Calculated properties

At the r2SCAN level, YSc2S4 in Cmcm, No. 63 shows a shear elastic modulus of 48 GPa and a Young's modulus of 121 GPa.
At the r2SCAN level, Ho3P2S in Immm, No. 71 shows a shear elastic modulus of 69 GPa and a Young's modulus of 168 GPa.
According to r2SCAN's bands fitted to HSE06's (with spin-orbit coupling), wurtzite MgSe in P63mc has a HSE06 band gap of the underlying bands, including spin–orbit coupling of 3.49 eV.
According to Boltzmann equation in r2SCAN, CdGaON in Pmc21 has a proportion of κ_L due to wave-like phonon tunnelling at 300 K (Boltzmann equation, r2SCAN) of 0.48 % and a mean relative phonon linewidth at 300 K (BTE, r2SCAN) of 1.09 %.
At the HSE06 level, Ag2GaAlSe4 in I-4, No. 82 shows an average volume per atom of 25 A^3/atom.
According to strained cells' levels (r2SCAN, without spin-orbit coupling), Cu2InAlS4 in I-4, No. 82 has a deformation potential E_def of the valence band of 0.9 eV.
According to r2SCAN+rVV10, the TiTa6Mo5(110) surface in P4/mmm, No. 123 has a work function of 4.8 eV.
At the r2SCANh level, orthorhombic NdGaO3 shows a density of 7.58 g/cm^3 and an energy relative to the most stable decomposition products of -2 meV per atom. In the lab, it shows a density of 7.561 g/cm³ (perovskite, from unit-cell volume).
According to Boltzmann equation in r2SCAN+rVV10, Zn2Sn2As3P in C2 has a proportion of κ_L due to wave-like phonon tunnelling at 300 K (Boltzmann equation, r2SCAN) of 0.54 %, a ratio of maximum to minimum directional lattice thermal conductivity at 300 K from the Boltzmann transport equation with the r2SCAN functional of 1.11, a κ_lat along the lowest-conductivity axis (T = 300 K, BTE, r²SCAN) of 17.53 W/m·K, a mean relative phonon linewidth at 300 K (BTE, r2SCAN) of 1.05 % and a direction-averaged lattice thermal conductivity κ_L at 300 K from dispersion-corrected r2SCAN of 18.55 W/m·K. As measured, ZnSnP0.5As1.5 (alloy, I-42d) has a thermal conductivity of 2.8 W/(m K) (300 K, flash thermal diffusivity).
According to r2SCAN+rVV10, the Ag2SnTeS2(100) surface in Cmc21, No. 36 has a γ_surf of 0.3 J m-2.
According to r2SCAN, Sc6Se5 in C2/m, No. 12 has a phonon-limited resistivity at 300 K along the most conductive direction (r2SCAN, with any spin-orbit correction) of 106.05 μΩ cm and a density × phonon-limited electrical resistivity at 300 K of 534.5 μΩ cm g/cm³.
According to r2SCAN, Y2HfO5 in Cmcm, No. 63 has a r2SCAN-BTE κ_l ∥ a at 300 K of 11.30 W/m·K, a component of the lattice thermal conductivity tensor along b at 300 K (DFT-r2SCAN, BTE) of 7.32 W/m·K, a lattice contribution to the c-axis thermal conductivity at 300 K from Boltzmann transport theory at the r2SCAN level of 11.71 W/m·K, a Λ at κ_cum/κ_L = 0.5 (r2SCAN phonon BTE, 300 K) of 54.1 nm, an isotope-pure κ_ph at T = 300 K, averaged over directions (BTE, r2SCAN) of 10.13 W/m·K and a relative weight of four-phonon processes in the scattering of heat-conducting phonons at 300 K (r2SCAN Boltzmann transport) of 5.6 %.
At the HSE06 level, BeZnGe2As4 in I-42m shows a cutoff MFP giving half of the total lattice thermal conductivity at 300 K by the BTE with the HSE06 hybrid functional of 278.3 nm, a proportion of heat-carrying phonon scattering due to 4-phonon interactions at 300 K (Peierls-Boltzmann equation, HSE06 hybrid functional) of 7.5 % and a HSE06 gain in phonon thermal conductivity at 300 K on removing isotope scattering of 5.3 %.
According to r2SCAN with independent particles and HSE06's gap, foordite SnNb2O6 (gap: HSE06, wavelength: 589, thickness: 500) has a variation of the optical absorption onset with polarisation of 0.22 eV, an absorption coefficient at 589 nm of 0.00 per μm, a photovoltaic efficiency limit for an absorber thickness of 500 nm of 8.7 % and a high-frequency dielectric constant ε_∞ in the independent-particle approximation of 5.91.
At the Meep, on r2SCAN+rVV10 with the gap of HSE06 level, Ag2HgGeTe3S in Cm, No. 8 shows a 193 nm extinction ratio as a wire-grid polarizer of 23.1 dB and a wire grid polarizer transmission (193 nm) of 29 %.
According to r2SCAN, Ho2Hg in Pnma has a plasma frequency anisotropy ω_p,mid/ω_p,max along the principal axes of 0.93, a solar absorptance α_s (flat surface) of 45 %, a plasmonic quality factor −ε_1/ε_2 at 1550 nm of 0.00, a spectral reflectance at 1550 nm of 59 % and a reflectivity difference ΔR between polarisations at λ = 1550 nm of 5 points.
According to Boltzmann equation in r2SCAN, AgZnGaTe3 in Cm, No. 8 has a proportion of κ_L due to wave-like phonon tunnelling at 300 K (Boltzmann equation, r2SCAN) of 2.07 %, a ratio of maximum to minimum directional lattice thermal conductivity at 300 K from the Boltzmann transport equation with the r2SCAN functional of 1.31, a κ_lat along the lowest-conductivity axis (T = 300 K, r²SCAN) of 2.71 W/m·K, a mean relative phonon linewidth at 300 K (BTE, r2SCAN) of 2.05 % and an average κ_L at 300 K (BTE, r2SCAN) of 3.08 W/m·K.
According to r2SCAN, from the optical spectrum, Mn2B3 in Cmcm, No. 63 has a plasma frequency of the conduction electrons of 2.85 eV.
At the r2SCAN level, Sr2CuFeO3S in P4/nmm, No. 129 shows an average volume per atom of 15 A^3/atom.
At the r2SCAN level, the (10-14) surface of Na5Ca2 in R-3m shows a work function of 2.9 eV.
At the r2SCAN level, stannite-type Cu2ZnSiTe4 shows a density of 5.71 g/cm^3, an energy relative to the most stable decomposition products of 12 meV per atom and an E_coh of 3.11 eV per atom. In the lab, Cu2ZnSiTe4 (I-42m) shows a density of 5.77 g/cm³ (stannite, 300 K, X-ray).
At the r2SCAN level, Y4Ti3O12 in P-1, No. 2 shows a density of 4.96 g/cm^3, an energy relative to the most stable decomposition products of 47 meV per atom and an E_coh of 7.05 eV per atom.
According to r2SCAN, Sr4Zn3Ge in C2/m has a net magnetization of 0.0 μB per atom.
At the AMSET without the carriers' screening of phonons (r2SCAN's bands fitted to HSE06's, with spin-orbit coupling) level, Tl2GeSe3 in P-1 shows an n-type carrier mobility at 900 K computed with AMSET of 3 cm2/V·s, an n-type PF_max at 900 K calculated with AMSET of 5.4 μW/(cm K²), a Seebeck coefficient calculated with AMSET at 900 K and an electron concentration of 10¹⁹ cm⁻³ of -492 uV/K, a maximum n-type thermoelectric figure of merit at 900 K for an assumed κ_L of 0.43, a second-best-axis μ_n at 900 K computed with AMSET of 3 cm2/V·s and an intrinsic electron–polar-phonon scattering rate at 900 K of 649.6 per ps.